TASK run on triclinic KHSe3 (001) in P-1, #2, 18.9 Å slab finished: ionization energy = 4.99 eV
BEEF-vdW run on monoclinic Ga2AsSb (100) in P2_1, #4, 3.8 Å slab finished: ionization energy = 4.67 eV
HSE run on monoclinic SrSbS2I (010) in P2_1/m, #11, 7.9 Å slab finished: ionization energy = 5.47 eV
HISS run on tetragonal SnS (100) in I4/m, #87, 11.1 Å slab finished: ionization energy = 5.76 eV [measured: SnS (Pnma): ionisation energy 4.71 eV (single crystal, (100) face, XPS valence band edge and secondary electron cutoff)]
r2SCAN+rVV10 run on TiSn2S6 in R-3, sheet, 2 layers (remark: doubtful: the cells may differ in a second way, such as a distortion that only some of them made, so their differences needn't come from the stated change) finished: ionization energy = 7.10 eV
HSE run on rhombohedral Al2InBAs4 (11-20) in R3m, #160, 3.9 Å slab finished: ionization energy = 5.75 eV
BEEF-vdW run on monoclinic CdPb5S6 (010) in C2/m, #12, 12.3 Å slab finished: ionization energy = 4.86 eV
GGA-PBEsol run on BiCuCa, slab cut parallel to the (110) plane, t ≈ 9 Å, outermost Ca atoms replaced with Mg finished: ionization energy = 3.95 eV
optPBE-vdW run on monoclinic Zr2Hf3S8Te2 in Cm, #8, freestanding sheet, 2 ML finished: ionization energy = 5.30 eV
r²SCAN run on tetragonal MnTl2Cl2Br4 (101) in I4/mmm, #139, 11.4 Å slab finished: ionization energy = 6.80 eV
LDA run on trigonal Al3GaAs2Sb2 (11-20) in P3m1, #156, 10.4 Å slab finished: ionization energy = 5.06 eV
HISS run on SrCuAs, (11-20) film, about 8 Å thick (on the ordered crystal's own axes), with Sb for the outermost As finished: ionization energy = 3.43 eV